{"compound": "Zr2AgAl", "space_group": "I4/mmm", "method": "EAM (force field)", "bulk modulus [GPa]": 100}
{"compound": "Al2Ga4P5As", "space_group": "P1", "method": "HSE06 hybrid DFT", "bulk modulus [GPa]": 86}
{"compound": "Sr4S3", "space_group": "R-3m", "method": "PET-MAD-S 1.6 (machine-learned potential)", "bulk modulus [GPa]": 37}
{"compound": "AgZn2Ga", "space_group": "R3m", "method": "MACE-MPA-0 (machine-learned potential)", "bulk modulus [GPa]": 62}
{"compound": "scheelite-type SrMoO4", "space_group": "I41/a", "method": "DFT-LDA", "bulk modulus [GPa]": 85, "experimental value": "bulk modulus = 73 GPa (from elastic constants compiled in Landolt-Börnstein)"}
{"compound": "IrCo2AgAl4", "space_group": "R-3m", "method": "SevenNet-l3i5 (machine-learned potential)", "bulk modulus [GPa]": 159}
{"compound": "KCd2Zn2As3", "space_group": "R-3m", "method": "PET-MAD-S 1.6 (machine-learned potential)", "bulk modulus [GPa]": 43}
{"compound": "Zr4GaCo", "space_group": "I422", "method": "r2SCAN meta-GGA", "bulk modulus [GPa]": 119}
{"compound": "BaYLiSe3", "space_group": "P2_1/m", "method": "r2SCAN meta-GGA", "bulk modulus [GPa]": 43}
{"compound": "Zr3TiPt4Pd8", "space_group": "I4/mmm", "method": "EAM (force field)", "bulk modulus [GPa]": 166}
{"compound": "Pd2Au3CuSn6", "space_group": "C2/m", "method": "PET-OMat-S (machine-learned potential)", "bulk modulus [GPa]": 81}
{"compound": "IrRhCoAl3", "space_group": "P4mm", "method": "PET-OMat-S (machine-learned potential)", "bulk modulus [GPa]": 196}
{"compound": "Mg4Ge2SnSiN8", "space_group": "C2", "method": "MACE-MPA-0 (machine-learned potential)", "bulk modulus [GPa]": 138}
{"compound": "NiAgAl3", "space_group": "R3m", "method": "EAM (force field)", "bulk modulus [GPa]": 97}
{"compound": "Ta3Ag2", "space_group": "Fmmm", "method": "r2SCAN meta-GGA", "bulk modulus [GPa]": 172}
{"compound": "AgSeF5", "space_group": "Cc", "method": "HSE06 hybrid DFT", "bulk modulus [GPa]": 7}
{"compound": "LiCuAlGaSe4", "space_group": "I-4", "method": "GGA-PBEsol", "bulk modulus [GPa]": 56}
{"compound": "VNi2Ge", "space_group": "P2_1/m", "method": "GGA-PBEsol", "bulk modulus [GPa]": 199}
{"compound": "Na4SiCN4", "space_group": "C2/m", "method": "SevenNet-0 (machine-learned potential)", "remark": "doubtful", "bulk modulus [GPa]": 42}
{"compound": "Sr2Ca2Mg2P2BiSb", "space_group": "Cm", "method": "SevenNet-l3i5 (machine-learned potential)", "bulk modulus [GPa]": 39}
{"compound": "InAlSe2", "space_group": "P-1", "method": "GGA-PBEsol", "bulk modulus [GPa]": 22}
{"compound": "V2WGe6", "space_group": "C222", "method": "MACE-MPA-0 (machine-learned potential)", "bulk modulus [GPa]": 167}
{"compound": "V2Ir3Zn", "space_group": "P4/mmm", "method": "PET-OMat-S (machine-learned potential)", "bulk modulus [GPa]": 225}
{"compound": "Cd3Hg2Se2S3", "space_group": "Imm2", "method": "PET-MAD-S 1.6 (machine-learned potential)", "bulk modulus [GPa]": 53}
{"compound": "Fe6Co2PtNi", "space_group": "P4mm", "method": "GGA-PBEsol", "bulk modulus [GPa]": 213}
{"compound": "ScZrZn3", "space_group": "Cmcm", "method": "PET-OMat-S (machine-learned potential)", "bulk modulus [GPa]": 88}
{"compound": "Ta2NbC3", "space_group": "P-3m1", "method": "PET-OMAD-S (machine-learned potential)", "bulk modulus [GPa]": 295}
{"compound": "FrLuSe2", "space_group": "R-3m", "method": "GGA-PBEsol", "bulk modulus [GPa]": 40}
{"compound": "BaPdTe", "space_group": "I4_1md", "method": "GGA-PBEsol", "bulk modulus [GPa]": 60}
{"compound": "CaMg2Hg3O6", "space_group": "C2/m", "method": "GGA-PBEsol", "bulk modulus [GPa]": 92}
{"compound": "Nb2Fe", "space_group": "I4/mmm", "method": "MEAM (force field)", "bulk modulus [GPa]": 177}
{"compound": "KGeF2I", "space_group": "P2_1/m", "method": "GGA-PBEsol", "bulk modulus [GPa]": 11}